Calculated properties

Mo₂Ru₅ (R3̄m), Au on the Ru site (AuRu) (site 3 of 3), 20% Au substitution
functional: r2SCAN
average DOS within approximately ±0.4 eV of the Fermi level: 0.907 states/eV per atom

NbWCN (Cm), neutral W monovacancy (VW) (site 2 of 2), 24-atom supercell
functional: PBEsol
average DOS within approximately ±0.4 eV of the Fermi level: 0.307 states/eV per atom

La2Ni3IrSn4 (P-4m2)
functional: PBEsol
average DOS within approximately ±0.4 eV of the Fermi level: 0.656 states/eV per atom

CaAu₂In₂ (P1̄), Tl on the In site (TlIn) (5-fold site), 1 out of 12
functional: PBEsol
average DOS within approximately ±0.4 eV of the Fermi level: 0.307 states/eV per atom

ScFeGe (P4/nmm)
functional: PBEsol
average DOS within approximately ±0.4 eV of the Fermi level: 0.999 states/eV per atom
spin polarization near E_F: -33.68 %
largest single-site spin moment (m_max): 1.342 Bohr magnetons
experimental value: ScFeGe (hexagonal Fe2P-type, P-62m): ordered moment = 0.53 μB (single crystal, for Fe, 4 K, single-crystal neutron diffraction)

CuAl2-type Ta₂Ni (I4/mcm), In on the Ni site (InNi), 1 out of 8
functional: r2SCAN
average DOS within approximately ±0.4 eV of the Fermi level: 0.833 states/eV per atom

Ti₂TaRu₆Al₃ (P3̄m1)
functional: r2SCAN+SOC
average DOS within approximately ±0.4 eV of the Fermi level: 0.681 states/eV per atom

NiAgAl₃ (R3m)
functional: PBEsol
average DOS within approximately ±0.4 eV of the Fermi level: 0.501 states/eV per atom

Y₄AgIn (P4/mmm), Pt on the Ag site (PtAg), 1 out of 4
functional: HSEsol
average DOS within approximately ±0.4 eV of the Fermi level: 0.932 states/eV per atom

Be₂Hf (P6/mmm), Nb on the Hf site (NbHf), 1 out of 12
functional: MS-PBEl
average DOS within approximately ±0.4 eV of the Fermi level: 0.532 states/eV per atom

PtIn₂ (Fm3̄m)
functional: LDA
average DOS within approximately ±0.4 eV of the Fermi level: 0.391 states/eV per atom

Cs3RbK2Bi2 (P3m1)
functional: BEEF-vdW
remark: doubtful: the average over energy may be far from the value at the Fermi level itself, and can even change the other way
average DOS within approximately ±0.4 eV of the Fermi level: 0.756 states/eV per atom

Hf₂TaMoSi₂ (Pmc2₁)
functional: optB88-vdW
average DOS within approximately ±0.4 eV of the Fermi level: 0.309 states/eV per atom

NbMo₇ (P4/mmm), W on the Mo site (WMo) (site 1 of 4), 1 out of 28
functional: r2SCAN
average DOS within approximately ±0.4 eV of the Fermi level: 0.498 states/eV per atom

Nb₂W₃MoC₆ (Pmm2)
functional: HSE06
average DOS within approximately ±0.4 eV of the Fermi level: 0.369 states/eV per atom
isotropic shear modulus μ (Hill approximation): 229.0 GPa
Young's modulus (Voigt–Reuss–Hill average): 569.1 GPa
polycrystalline Poisson's ratio ν (Hill average): 0.243

Mn₂Fe₄Co (C2)
functional: PBEsol
remark: doubtful: it relaxed to a cell whose proportions differ from the given one's by over 8%
average DOS within approximately ±0.4 eV of the Fermi level: 1.283 states/eV per atom
spin polarization near E_F: -14.62 %
largest single-site spin moment (m_max): 1.607 Bohr magnetons

Co₁₁Cu₃ (P6̄m2), Au on the Co site (AuCo) (site 1 of 6), 9.09% Au substitution
functional: HSE06
average DOS within approximately ±0.4 eV of the Fermi level: 0.336 states/eV per atom
spin polarization near E_F: -35.81 %
total spin magnetic moment of the cell: 18.63 Bohr magnetons
largest single-site spin moment (m_max): 2.104 Bohr magnetons

Ca2Pt3PdSi4 (C222), neutral Pd-on-Pt antisite (4-fold site), 30-atom cell
functional: r2SCAN
average DOS within approximately ±0.4 eV of the Fermi level: 0.399 states/eV per atom

Hf₂PdSi₂ (P4/mbm)
functional: SG4
average DOS within approximately ±0.4 eV of the Fermi level: 0.343 states/eV per atom

K₂NbSnO₆ (Fm3̄m), Ta on the Nb site (TaNb), 1 out of 4
functional: r2SCAN
average DOS within approximately ±0.4 eV of the Fermi level: 0.491 states/eV per atom

Ta₃Mo₂ (I4/mmm)
functional: BLYP
average DOS within approximately ±0.4 eV of the Fermi level: 0.903 states/eV per atom

Ti₂PtNiAl₂ (P6̄m2), neutral Al-on-Pt antisite defect (AlPt), 36-atom supercell
functional: PBEsol
average DOS within approximately ±0.4 eV of the Fermi level: 0.749 states/eV per atom

Y2ZnAl (Fm-3m)
functional: r2SCAN
average DOS within approximately ±0.4 eV of the Fermi level: 0.567 states/eV per atom

ScCuB (Cmcm), neutral B vacancy, 30-atom cell
functional: HSE06
average DOS within approximately ±0.4 eV of the Fermi level: 0.281 states/eV per atom

IrAg₂CuAl₄ (P3m1), Ni on the Ir site (NiIr), 1 out of 4
functional: PBEsol
average DOS within approximately ±0.4 eV of the Fermi level: 0.233 states/eV per atom

Hf₂Nb₄C₃ (C2/m)
functional: HSE06
average DOS within approximately ±0.4 eV of the Fermi level: 0.275 states/eV per atom
mixing enthalpy with respect to P3̄m1 Nb₂C and P3̄m1 Hf₂C: 3.743 meV atom⁻¹

V6AlN (R-3)
functional: PBEsol
average DOS within approximately ±0.4 eV of the Fermi level: 0.998 states/eV per atom

ordered Sc₂Ga₂.₅Al₀.₅ (P4/m)
functional: LDA
average DOS within approximately ±0.4 eV of the Fermi level: 0.499 states/eV per atom

V (Im-3m), Na substituting for V, 1 in 32
functional: LDA
average DOS within approximately ±0.4 eV of the Fermi level: 1.554 states/eV per atom

aluminum (P4₁32), substitutional Zn impurity (ZnAl) (site 1 of 2), 1 out of 40
functional: PBEsol
remark: doubtful
average DOS within approximately ±0.4 eV of the Fermi level: 0.393 states/eV per atom

ordered PtSe₁.₂Te₀.₈ (P1̄), As on the Se site (AsSe) (site 2 of 3), 1 out of 12
functional: rev-vdW-DF2
average DOS within approximately ±0.4 eV of the Fermi level: 0.345 states/eV per atom

Y₃O (R3̄c)
functional: revTPSS
average DOS within approximately ±0.4 eV of the Fermi level: 1.084 states/eV per atom